crystal	space group	system	lab value	functional	remark	result
RhPt4	R-3m, No. 166	-	-	DFT (PBEsol)	-	mean atomic volume 14.7 A^3/atom
Au7In2Ga2	C2/m, No. 12	-	-	HSE06 hybrid DFT	-	formation energy -0.15 eV per atom
Ag6SiSO8	I41/amd, No. 141	Cd-on-Ag substitution (Cd(Ag)) (4-fold site), site fraction 1/12	-	DFT (PBEsol)	-	calculated largest gap near EF 0.765 eV; calculated highest occupied to lowest unoccupied eigenvalue gap 0.000 eV
MgY3Pd2CuAl2	Amm2, No. 38	-	-	r²SCAN+rVV10	-	mean atomic volume 20.0 A^3/atom
YScAsTe	R3m, No. 160	(11-20)-oriented surface, film 10.0 angstroms in thickness	-	HSE06 hybrid DFT	-	work function 3.36 eV
Co2AlSi	-	slab model of the (110) surface, thickness: approx. 8 Å, indexing: ordered cell	-	r2SCAN meta-GGA	doubtful: a missing or small moment may come from starting with too little spin, or none	density of states within about 0.2 eV of the Fermi energy 0.797 states/eV per atom
HfVGe	P4/nmm, No. 129	-	-	r²SCAN+SOC	doubtful: it includes the strain energy of another functional's geometry	formation energy -0.70 eV per atom
Ge2Bi2Se5	P-3m1	-	-	MS0	-	electron effective mass 0.16 m₀
BiSbIn2O6	R3, No. 146	-	-	HSE06 hybrid DFT	-	mean atomic volume 15.3 A^3/atom
W3Se2Te4	P-6m2, No. 187	neutral W monovacancy (V(W)) (next to 6 Se), supercell of 36 atoms	-	DFT (PBEsol)	doubtful	cell spin magnetic moment 0.347 Bohr magnetons; maximum atom-resolved spin moment 0.062 Bohr magnetons
Bi2S2Te	R3m, No. 160	Ti-on-Bi substitution (Ti(Bi)) (next to 3 S and 3 Te), site fraction 1/14	-	vdW-DF2	doubtful: the moment doesn't fit the electron count, so bands are partly filled on this k-mesh	cell spin magnetic moment 0.500 Bohr magnetons; maximum atom-resolved spin moment 0.360 Bohr magnetons
Mn2Cr6Co	Immm, No. 71	-	-	MEAM (force field)	doubtful: it relaxed to a cell whose proportions differ from the given one's by over 8%	transverse elastic wave velocity in the polycrystal 2.709 km s⁻¹; ΘD (elastic) 396.8 K
TaMo10	C2/m, No. 12	neutral Mo monovacancy (V(Mo)) (site 4 of 5), Ta-rich limit, 33-atom supercell	-	SG4	doubtful: it includes the strain energy of another functional's geometry	energy of formation 3.70 eV
Hf2PtSi2	P4/mbm, No. 127	neutral Pt-on-Hf antisite defect (Pt(Hf)), supercell of 40 atoms	-	r²SCAN+D3(BJ)-ATM	-	density of states within about 0.4 eV of the Fermi energy 0.337 states/eV per atom
Sr4Pt3Ga	Pmm2	-	-	BLYP	-	density of states within about 0.4 eV of the Fermi energy 0.432 states/eV per atom
SrCa3Pt2Pd	R3m, No. 160	-	-	PET-OMat-S (machine-learned potential)	-	transverse elastic wave velocity in the polycrystal 1.753 km s⁻¹; ΘD (elastic) 198.2 K
Sc2S3	C2/c, No. 15	P-on-S substitution (P(S)) (site 1 of 2), site fraction 1/30	-	DFT (PBEsol)	doubtful: two programs disagree under PBEsol	maximum atom-resolved spin moment 0.446 Bohr magnetons
YSc2InN4	P2/m, No. 10	neutral In-on-Y antisite defect (In(Y)), 32-site supercell, all Δμ = 0 relative to the elemental phases	-	PET-OMat-S (machine-learned potential)	-	energy of formation 4.03 eV
Pb2AlTaO6	Fm-3m, No. 225	-	-	HSE06 hybrid DFT	-	a-axis length 7.838 Å
AlBNP	Pmc21, No. 26	Ga-on-B substitution (Ga(B)), site fraction 1/8	-	r²SCANh+SOC	-	calculated largest gap near EF 1.759 eV; calculated highest occupied to lowest unoccupied eigenvalue gap 1.759 eV
Au3Ag2In3	P63/mcm, No. 193	(10-11)-oriented surface, film 11.0 angstroms in thickness	-	r2SCAN meta-GGA	-	work function 4.37 eV
SrZnCl4	I41/a, No. 88	(001)-oriented surface, film 3.6 angstroms in thickness	-	DFT (PBEsol)	-	ionization potential 7.50 eV
Hf2TiV2N5	R3m, No. 160	C-on-N substitution (C(N)) (site 1 of 5), site fraction 1/20	-	r2SCAN meta-GGA	-	density of states within about 0.4 eV of the Fermi energy 0.496 states/eV per atom; spin polarisation in the vicinity of the Fermi level 44.99 %; maximum atom-resolved spin moment 1.750 Bohr magnetons
InGaAs2	I-42d, No. 122	(110)-oriented surface, film 12.5 angstroms in thickness	Ga0.5In0.5As (alloy, F-43m): band gap = 0.72 eV (polycrystal, 300 K, direct, n = 5e16 to 2.5e18 cm-3, photoconductivity)	HSE06 hybrid DFT	-	calculated energy gap 1.41 eV
AgCd2GaS4	I-42m, No. 121	-	AgCd2GaS4 (Pmn21): volume = 23.30 Å³/atom (293 K, diffraction)	PET-OMAD-S (machine-learned potential)	-	mean atomic volume 22.8 A^3/atom
Ti8CdCu3	C2/m, No. 12	-	-	PET-MAD-S 1.6 (machine-learned potential)	-	ΘD (elastic) 351.8 K
stannite Cu2HgSnSe4	I-42m	Mn substituting for Cu, 1 in 8	-	r2SCAN meta-GGA	-	substitution energy -0.60 eV
Ga5P4Sb	Cm	Cd substituting for Ga (site 3 of 5), 1 in 15	-	HSE06 hybrid DFT	doubtful: it includes the strain energy of another functional's geometry	substitution energy 1.08 eV
BaAu2ZnIn	I-4m2, No. 119	(100)-oriented surface, film 4.5 angstroms in thickness	-	r2SCAN meta-GGA	-	density of states within about 0.2 eV of the Fermi energy 0.600 states/eV per atom
NbRu3	-	slab model of the (0001) surface, around 9 Å in thickness	-	DFT (PBEsol)	-	a-axis length 5.513 Å; average distance from each atom to its closest neighbor 2.569 Å; distance between the outermost atomic planes 6.412 Å
2H-TaS2	-	Hf-on-Ta substitution (Hf(Ta)), x_Hf = 7.14%	-	DFT-LDA	doubtful: the cells may differ in a second way, such as a distortion that only some of them made, so their differences needn't come from the stated change	density of states within about 0.4 eV of the Fermi energy 0.615 states/eV per atom
V5Al3	I4/mmm, No. 139	(100)-oriented surface, film 5.5 angstroms in thickness	-	r²SCAN+D3(BJ)-ATM	-	work function 4.53 eV